Q: What does AM05 give for TiTe in Cmcm?
A: The density of states within about 0.4 eV of the Fermi level is 0.766 states/eV per atom.

Task: estimate the MACE-MPA-0 (machine-learned potential) result for Ni4Ru3Al in Pmmm.
Answer: lowest optical phonon at the zone centre (negative if imaginary) 111.2 cm⁻¹

Q: What does rVV10 give for ordered Hf0.5Zr0.5Se5 in Amm2 (-2.4% biaxial strain parallel to (001))?
A: The energy relative to the unstrained cell is 11.68 meV/atom and the mean in-plane stress, positive in tension is -3.013 GPa.

Task: estimate the HSE12 result for ordered In0.5Ga0.5As0.5Sb0.5 in P4/mmm.
Answer: density of states within about 0.2 eV of the Fermi level 0.410 states/eV per atom and mean Fermi velocity 10.48 10⁵ m/s

Q: What does MACE-MPA-0 (machine-learned potential) give for CrPd2Ag6 in C2/m?
A: The bulk modulus is 99 GPa.

Task: estimate the DFT (r2SCAN) result for PdFe4 in C2/m.
Answer: magnetic moment 2.34 μB per atom

Task: estimate the DFT (PBEsol) result for YIrInGa4 in P4/mmm.
Answer: formation energy -0.56 eV per atom

Task: estimate the hybrid DFT (HSE06) result for ordered Mg1.5Hg0.5Ag in P4/mmm.
Answer: density of states within about 0.2 eV of the Fermi level 0.258 states/eV per atom

Task: estimate the DFT (PBEsol) result for In6O3N2 in C2/m.
Answer: elastic Debye temperature 238.7 K

In the lab, Sb2O3 (Fd-3m) at ambient pressure shows a volume of 17.10 Å³/atom (diffraction).
Task: estimate the CHGNet 0.3.0 (machine-learned potential) result for Sb2O3 in P6_3mc (under 12 GPa pressure).
Answer: volume 12.7 Å³ per atom

Q: What does DFT (PBEsol) give for Sc2NiGaO6 in R3?
A: The volume is 10.3 Å³ per atom.

Q: What does r²SCAN+D3(BJ) give for C6H10N2O4 in Ibam (under 4 GPa pressure)?
A: The hole mass (harmonic mean over directions) is 4.180 m_e.

Task: estimate the DFT (r2SCAN) result for K4CdAs2 in R-3m (remark: doubtful).
Answer: hole mass (harmonic mean over directions) 2.033 m_e

Task: estimate the evGW0@PBEsol result for La2Y2O4I3Br in I4mm.
Answer: calculated smallest direct gap 5.639 eV

As measured, MgCuSb (F-43m) has a volume of 19.55 Å³/atom (diffraction).
Q: What does DFT (PBEsol) give for half-Heusler MgCuSb in F-43m?
A: The volume is 19.5 Å³ per atom.

Task: estimate the DFT (r2SCAN) result for Ir3Co4Ni in P4mm (remark: doubtful).
Answer: formation energy 0.06 eV per atom